Calculated properties

Crystal & Symmetry & Case & Theory & Mean atomic volume [A^3/atom] & measured \\
\hline
ordered AlTa0.5Nb0.5Se4 & C2/m & - & PBEsol & 21.9 & - \\
ordered MnP0.5As0.5 & Pmn21 & - & PBEsol & 12.6 & - \\
Ti4Co7Ge6 & Im-3m & at 4 GPa & PBEsol & 12.5 & - \\
Pb3Si & P3m1 & - & PBEsol & 36.8 & - \\
VTiNbO6 & Cm & -3% biaxial strain in the (001) plane & MACE-MPA-0 (machine-learned potential) & 11.9 & - \\
NaSbO3 & R3c & - & LDA & 11.2 & NaSbO3 (R-3): volume 12.92 Å³/atom (diffraction) \\
FePt2Ni & P3m1 & - & PBEsol & 13.3 & - \\
PtS2 (platinum disulfide) & P-3m1 & +3% uniaxial strain along [1-100] & LDA & 16.7 & unstrained PtS2 (P-3m1): volume 18.26 Å³/atom (diffraction) \\
CoRuNiSi6 & P3m1 & - & r²SCAN & 13.4 & - \\
Ru6Ge2Si & P-6 & -1% biaxial strain in the (0001) plane & PBEsol & 13.7 & - \\
TaW2 & Fmmm & - & r²SCAN & 16.5 & - \\
rutile NbO2 & P42/mnm & - & PBE & 11.9 & NbO2 (I41/a): volume 11.72 Å³/atom (diffraction) \\
InCuSn2 & P-6m2 & - & PBEsol & 23.1 & - \\
ordered V3Sn0.5Ge0.5 & Pm-3 & - & SevenNet-0 (machine-learned potential) & 14.4 & - \\
In2Ga2N3As & Pm & -0.75% uniaxial strain along [100] & PET-OMAD-S (machine-learned potential) & 15.8 & - \\
Pb3S2Se & P-3m1 & - & PET-OMat-S (machine-learned potential) & 28.0 & - \\